First-principles data

orthorhombic ordered Cs0.5Na2.5As [No. 71] by HSE06 -> volume 33.1 Å³ per atom
A15 Nb3Sn [Pm-3n], -1% biaxial strain in the (110) plane by PET-OMat-S (machine-learned potential) -> volume 18.8 Å³ per atom [experiment: unstrained Nb3Sn (Pm-3n): volume 18.49 Å³/atom (diffraction)]
Ti3VC4 [Cmmm] by PBEsol -> volume 9.6 Å³ per atom
trigonal Mo2SnS6 [No. 156] by rev-vdW-DF2 -> volume 19.2 Å³ per atom